Calculated properties

compound & space group & system & method & remark & result & expt. \\
\hline
monoclinic Fe3CoS2Se2 & Pm, No. 6 & - & DFT-PBEsol & - & shortest Co–X distance (X in the first shell) 2.195 angstrom; longest Co–X distance (X = first-shell neighbor) 2.618 angstrom & - \\
orthorhombic MgZnO2 & Pmmn, No. 59 & +1% biaxial strain in the (010) plane & HSE06@PBE & - & theoretical smallest valence-to-conduction band gap at the same k-point 4.686 eV & MgZnO2 (alloy, P63mc): band gap = 4.5 eV (film) \\
tetragonal ScInN2 & P4/mmm, No. 123 & at 1.5 GPa & SevenNet-0 (machine-learned potential) & - & lowest Γ-point phonon frequency excluding acoustic modes (imaginary reported as negative) 153.1 1/cm & - \\
monoclinic SbAs7 & Pm, No. 6 & +1.5% biaxial strain in the (100) plane & r2SCAN+rVV10 & - & theoretical bandgap energy 0.00 eV & - \\
L10 FePd & - & at 10 GPa & AM05 & - & average volume per atom 12.5 A^3/atom & - \\
orthorhombic SnBi2Te4 & Cccm, No. 66 & - & DFT-PBE & - & average volume per atom 36.1 A^3/atom & - \\
Ge3C & P21/m & - & vdW-DF-cx & doubtful: it includes the strain energy of another functional's geometry & enthalpy of formation 0.80 eV/atom & - \\
Re4S4SeTe3 & Pm & - & DFT-PBE & doubtful: it includes the strain energy of another functional's geometry & enthalpy of formation -0.16 eV/atom & - \\
C54 TiSi2 & Fddd, No. 70 & -2.4% uniaxial strain along [010] & PW91 & doubtful: the average over energy may be far from the value at the Fermi level itself, and can even change the other way & average DOS within approximately ±0.2 eV of the Fermi level 0.367 states/eV per atom & - \\
Zn2CrFe3O8 & R-3m & - & DFT-r2SCAN & - & net magnetic moment μ 0.14 μ_B/atom & - \\
ScTaO4 & P-4m2 & - & DFT-PBEsol & - & unit cell dimension a 3.482 angstrom; unit-cell parameter c 5.138 angstrom; density 7.729 g/cm3; mean distance to the closest neighbouring atom 2.012 angstrom; shortest O–X distance (X in the first shell) 1.976 angstrom; longest O–X distance (X = first-shell neighbor) 2.048 angstrom & - \\
orthorhombic SiO2 & Ima2, No. 46 & +2% biaxial strain in the (001) plane, other dimensions held & RPBE & - & theoretical smallest valence-to-conduction band gap at the same k-point 5.616 eV & unstrained SiO2 (P42/mnm): optical gap = 8.75 eV (single crystal, 290 K, optical absorption threshold) \\
TaNbC2 & Pmmn & - & WC & doubtful: it includes the strain energy of another functional's geometry & enthalpy of formation -0.66 eV/atom & - \\
tetragonal Rb2WF4Cl2 & P4/mmm, No. 123 & - & PET-MAD-S 1.6 (machine-learned potential) & doubtful: it relaxed to a cell whose proportions differ from the given one's by over 8% & enthalpy of formation -1.97 eV/atom & - \\
SnSi2 & Fm-3m & - & DFT-r2SCAN & - & density 4.210 g/cm3; mean distance to the closest neighbouring atom 2.819 angstrom; unit cell dimension a 6.510 angstrom; minimum nearest-neighbour distance for Sn 2.819 angstrom & - \\
cubic LaH3 & Fm-3m, No. 225 & +0.5% uniaxial strain along [110] & DFT-PBE & - & E(ε) − E(0) 0.036 meV/atom; uniaxial stress (tension positive) 0.244 GPa & - \\
tetragonal GaNO4 & I-4, No. 82 & - & HSE06@PBE & - & theoretical bandgap energy 6.34 eV & - \\
TaSe2 & - & sheet, -2% uniaxial strain in its plane, at right angles to a shortest lattice vector & PET-MAD-S 1.6 (machine-learned potential) & - & E(ε) − E(0) 2.901 meV/atom; σ2D (uniaxial, tensile positive) -1.361 N/m & - \\
rutile SnO2 & - & - & DFT-r2SCAN & - & lowest Γ-point phonon frequency excluding acoustic modes (imaginary reported as negative) 118.4 1/cm & - \\
tetragonal KMgYN2 & P-4m2, No. 115 & - & DFT (LDA) & - & me* 0.32 m_e & - \\
monoclinic Al4Se3Te3 & P2/m, No. 10 & +1.5% biaxial strain in the (001) plane & PBE+D3(BJ) & - & average DOS within approximately ±0.2 eV of the Fermi level 0.164 states/eV per atom; E(ε) − E(0) 3.665 meV/atom; mean in-plane stress σ∥ (positive = tensile) 1.721 GPa & - \\
trigonal PtS2 & P-3m1, No. 164 & - & PET-MAD-S 1.6+D3(BJ) (machine-learned potential) & doubtful: it relaxed to a cell whose proportions differ from the given one's by over 8% & lowest Γ-point phonon frequency excluding acoustic modes (imaginary reported as negative) 304.1 1/cm & - \\
PbSnS2 & R-3m & - & PET-OMat-S (machine-learned potential) & - & elastic constant C44 42.79 GPa; ν_VRH 0.290; polycrystalline longitudinal sound velocity 3.793 km s⁻¹; transverse wave speed cT in a polycrystalline solid 2.064 km s⁻¹; Debye temperature from elastic constants 231.4 K & - \\
GaAl2P3 & P3m1 & - & DFT-PBEsol & - & me* 0.33 m_e & - \\
tetragonal Sr2RuHfO6 & P4/mmm, No. 123 & - & MACE-MPA-0 (machine-learned potential) & - & enthalpy of formation -2.70 eV/atom & - \\
tetragonal Sc3InAlN5 & I4mm, No. 107 & - & DFT-PBEsol & doubtful: the gap is so narrow that the bands may be inverted & me* 0.24 m_e & - \\
cubic Co & Fd-3m, No. 227 & - & DFT-PBE & - & bulk modulus B0 188 GPa & Co (P63/mmc): bulk modulus = 185 GPa (compressibility) \\
Zr2SnPtSe8 & - & sheet, +1.6% uniaxial strain along a shortest lattice vector, other dimensions held & GFN1-xTB (tight binding) & - & theoretical smallest valence-to-conduction band gap at the same k-point 0.204 eV & - \\
In5P3As2 & R3m & - & DFT-PBEsol & doubtful: the gap is so narrow that the bands may be crossed or inverted & theoretical bandgap energy 0.03 eV & In5P3As2 (alloy, F-43m): band gap = 0.93 eV (film, 4 K, photoluminescence) \\
tetragonal Sn2ZrTiO6 & P4/mmm, No. 123 & - & DFT-PBEsol & - & density 6.025 g/cm3; mean distance to the closest neighbouring atom 2.128 angstrom; unit cell dimension a 4.037 angstrom; unit-cell parameter c 7.989 angstrom; avg. NN distance at the Sn site (12 neighbors) 2.846 angstrom & - \\
cubic K3PCl6 & Fm-3m, No. 225 & - & MACE-MPA-0 (machine-learned potential) & - & lowest Γ-point phonon frequency excluding acoustic modes (imaginary reported as negative) -62.85 1/cm & - \\
monoclinic AlB7N8 & Cm, No. 8 & +3% biaxial strain in the (001) plane & DFT-PBE & - & theoretical bandgap energy 3.71 eV & - \\